{"formula": "SnC(001)", "sg": "Pnnm", "case": "5.3 Å thin film", "xc": "PET-MAD-S 1.6 (machine-learned potential)", "surface energy [J/m2]": 0.63}
{"formula": "NaOH", "case": "atomically thin sheet", "xc": "DFT-PBEsol", "ionization potential [eV]": 5.01}
{"formula": "Sc2ZrAs2Se2", "sg": "Pmmm", "case": "substitutional Sn on the Sc site (next to 4 As and 2 Se), doped with 25% tin and biaxially strained by +4.5% in the (010) plane (tetragonal {001})", "xc": "DFT-PBEsol", "density of states within about 0.4 eV of the Fermi level [states/eV per atom]": 0.330}
{"formula": "trigonal Te(10-11)", "case": "5.3 Å thin film", "measured": "Te (P3121): work function 4.95 eV", "xc": "hybrid DFT (HSE06)", "work function [eV]": 5.41}
{"formula": "NaLi6Sc", "sg": "R-3m", "xc": "PET-OMat-S (machine-learned potential)", "formation energy [eV/atom]": 0.14}
{"formula": "TaWMo", "sg": "I4mm", "case": "substitutional Zr on the Ta site, 1 out of 9", "xc": "r²SCAN+SOC", "density of states within about 0.4 eV of the Fermi level [states/eV per atom]": 0.448}
{"formula": "FeB-type LaSi(010)", "case": "4.0 Å thin film", "xc": "DFT (r2SCAN)", "electron affinity [eV]": 2.21}
{"formula": "SnGeN2", "sg": "Ima2", "case": "(010) surface, 7.7 Å film", "xc": "DFT-PBE", "remark": "doubtful: it includes the strain energy of another functional's geometry", "surface energy [J/m2]": 0.98}
{"formula": "Al7P3Sb4", "sg": "C2", "xc": "DFT-PBE", "density [g/cm³]": 3.553, "mean distance to the nearest neighbour [Å]": 2.480, "lattice constant a [Å]": 13.16, "lattice constant b [Å]": 5.912, "lattice constant c [Å]": 9.339, "β of the conventional cell [°]": 98.40}
{"formula": "half-Heusler HfNiSn", "sg": "F-43m", "case": "(110) surface, 4.3 Å film", "xc": "DFT-PBE", "electron affinity [eV]": 3.81}
{"formula": "TaSi2C3", "sg": "P3m1", "xc": "DFT-PBEsol", "volume [Å³/atom]": 11.6}
{"formula": "KNi2S2(101)", "sg": "I4/mmm", "case": "7.3 Å thin film", "xc": "PET-OMat-S (machine-learned potential)", "surface energy [J/m2]": 0.23}
{"formula": "Ru(111)", "sg": "Fm-3m", "case": "8.8 Å thin film", "xc": "DFT-PBE", "surface energy [J/m2]": 2.45}
{"formula": "Na2Ga2SiGe3O12", "sg": "P1", "xc": "MACE-MPA-0 (machine-learned potential)", "shear modulus (Hill average) [GPa]": 49.92, "Young's modulus (Hill average) [GPa]": 127.8, "highest zone-centre vibration of the computed cell [cm⁻¹]": 942.9, "energy of mixing from NaGaSi2O6 and NaGaGe2O6 in the C2/c structure [meV/atom]": 2.635, "Poisson's ratio (Hill average)": 0.280, "longitudinal speed of sound in a polycrystal [km/s]": 6.081}
{"formula": "PtPdSi(100)", "sg": "I-4m2", "case": "10.1 Å thin film", "xc": "DFT (r2SCAN)", "surface energy [J/m2]": 1.36}
{"formula": "Cd5ZnS5Se", "sg": "P2", "case": "Sb substituting for S (site 2 of 3), 1 in 10", "xc": "PBE+D3(BJ)", "remark": "doubtful: it includes the strain energy of another functional's geometry", "substitution energy [eV]": 2.54}